Computed values

Crystal	Symmetry	System	Method	Result	observed
rhombohedral AgSrBa2	No. 160	neutral vacant strontium site, 28-atom cell, chemical potentials of the pure elements	PBEsol	formation energy 0.75 eV	-
monoclinic ordered GaP0.5As0.5	No. 11	-	r2SCAN+D4	theoretical band gap 0.69 eV	GaP0.5As0.5 (alloy, F-43m): band gap 2.0 eV (300 K)
monoclinic ordered In0.25Ga0.375Al0.375N	No. 8	neutral aluminum on the gallium site (site 2 of 3), 32-atom cell, chemical potentials of the pure elements	r2SCAN	formation energy -1.90 eV	-
InSb5Te9	P3m1	neutral Te vacancy (site 4 of 9), 45-atom cell	B3LYP	theoretical widest DOS gap near the Fermi level E_F 0.615 eV; theoretical HOMO-LUMO energy gap ΔE_HL 0.615 eV	-